Computed values

CoNi2Cu5 (C2/m) / MACE-MPA-0 (machine-learned potential) / minimum optical phonon frequency ω_min at the Γ point (imaginary modes negative) 114.5 cm-1
Li2HfBr6 (P-31m) / rev-vdW-DF2 / minimum optical phonon frequency ω_min at the Γ point (imaginary modes negative) 63.38 cm-1
C7H9N (C2/c), under 3 GPa pressure / HSE06+D3 / minimum optical phonon frequency ω_min at the Γ point (imaginary modes negative) 60.69 cm-1
WMn4 (I4/m) / MACE-MPA-0 (machine-learned potential) (remark: doubtful: it relaxed to a cell whose proportions differ from the given one's by over 8%) / minimum optical phonon frequency ω_min at the Γ point (imaginary modes negative) 83.86 cm-1
wolframite-type MgWO4 (P2/c), -0.75% uniaxial strain along [100] / DFT (PBEsol) / minimum optical phonon frequency ω_min at the Γ point (imaginary modes negative) 101.2 cm-1 / direction-averaged optical dielectric constant 4.439 / directionally averaged long-wavelength refractive index 2.107 [experimental value: unstrained MgWO4 (P2/c): refractive index = 2.2027 (at 633 nm, greatest principal value, prism coupler)]
CdZnSe2 (P3m1) / PBEsol+D3 / minimum optical phonon frequency ω_min at the Γ point (imaginary modes negative) 29.79 cm-1
CaLaPd2As2 (P-3m1) / PET-OMat-S (machine-learned potential) / minimum optical phonon frequency ω_min at the Γ point (imaginary modes negative) 64.64 cm-1
Ti2PtAl3 (Cmmm) / EAM (force field) (remark: doubtful: it relaxed to a cell whose proportions differ from the given one's by over 8%) / minimum optical phonon frequency ω_min at the Γ point (imaginary modes negative) 81.86 cm-1
WS2 (tungsten disulfide), ultrathin sheet, -1% in-plane biaxial strain / DFT (r2SCAN) / minimum optical phonon frequency ω_min at the Γ point (imaginary modes negative) 297.6 cm-1
MgK2SnS4 (P-42m) / DFT (PBEsol) / minimum optical phonon frequency ω_min at the Γ point (imaginary modes negative) 58.43 cm-1
NbTi4Mo5 (P4/mmm) / PET-OMat-S (machine-learned potential) / minimum optical phonon frequency ω_min at the Γ point (imaginary modes negative) 15.76 cm-1
Hf3S (P6322) / SevenNet-0 (machine-learned potential) (remark: doubtful: it relaxed to a cell whose proportions differ from the given one's by over 8%) / minimum optical phonon frequency ω_min at the Γ point (imaginary modes negative) 30.16 cm-1